Simulation summary

Within r²SCAN+D3(BJ), CaCd2P2 (P-3m1) is found to have a harmonic mean of the directional hole effective masses of 0.220 m0.
Within LDA, NbRe$_{2}$ (I4/mmm, tetragonal) is found to have a density of states N(E) averaged over approximately E$_{F}$ ± 0.2 eV of 0.776 states/eV per atom and a Fermi-surface average of v$_{F}$ of 6.297 10⁵ m/s.
Within PET-OMAD-S (machine-learned potential), zinc silicon nitride (P3m1, trigonal) is found to have a bulk modulus B$_{0}$ of 182 GPa.
Within r2SCAN, L12 scandium trialuminide is found to have a density of states N(E) averaged over approximately E$_{F}$ ± 0.2 eV of 0.301 states/eV per atom, a Fermi-surface average of v$_{F}$ of 7.840 10⁵ m/s, a directionally averaged bare plasma frequency of 5.924 eV and a bulk resistivity × MFP, directional mean of 13.22 10⁻¹⁶ Ω m².
Within PET-OMat-S+D3(BJ) (machine-learned potential), antifluorite Li2Se (Fm-3m) (at 6 GPa) is found to have a volume per atom of 14.8 Å³ per atom. Experiment gives Li2Se (Fm-3m) at ambient pressure a volume of 18.05 Å³/atom (diffraction).
Within PBEsol, Na (Fm-3m) is found to have a density of states N(E) averaged over approximately E$_{F}$ ± 0.2 eV of 0.461 states/eV per atom, a Fermi-surface average of v$_{F}$ of 10.61 10⁵ m/s, a directionally averaged bare plasma frequency of 6.032 eV, a bulk resistivity × MFP, directional mean of 13.96 10⁻¹⁶ Ω m² and an energy relative to the body-centred cubic (bcc) structure of -4.92 meV/atom. Experimentally, Na (bcc, Im-3m) has a plasma energy of 5.71 eV (optical).
fluorite-type LaH2 (Fm-3m) (+1% biaxial strain in the (001) plane) was studied in r2SCAN, where its density of states N(E) averaged over approximately E$_{F}$ ± 0.2 eV equals 0.307 states/eV per atom, its Fermi-surface average of v$_{F}$ equals 5.300 10⁵ m/s, its directionally averaged bare plasma frequency equals 3.944 eV, its bare in-plane plasma frequency ω$_{p}$,ab equals 3.904 eV, its intraband plasma energy for polarisation parallel to the c axis equals 4.023 eV and its bulk resistivity × MFP, directional mean equals 17.46 10⁻¹⁶ Ω m². As measured, LaH2 (Fm-3m) has a plasma energy of 3.88 eV (film, ellipsometry).
Within PBE+U, sphalerite zinc telluride (P = 0.5 GPa) is found to have a harmonic mean of the directional hole effective masses of 0.208 m0. Measurements on ZnTe (zincblende, F-43m) at ambient pressure find a hole mass of 0.65 m_e (300 K).
Within r2SCAN, L12 Al$_{3}$Lu is found to have a volume per atom of 18.0 Å³ per atom.
Au (Fm-3m) (+2% biaxial strain in the (001) plane) was studied in PBE, where its volume per atom equals 18.2 Å³ per atom. Experiment gives unstrained Au (Fm-3m) a volume of 16.96 Å³/atom (diffraction).
BaZnSbF (P4/nmm) was studied in PBEsol, where its minimum optical phonon frequency ω$_{min}$ at the Γ point (imaginary modes negative) equals 32.09 cm^-1.
Within PBEsol, hexagonal disilver oxide is found to have a volume per atom of 13.7 Å³ per atom. Experiment gives Ag2O (Pn-3m) a volume of 17.98 Å³/atom (diffraction).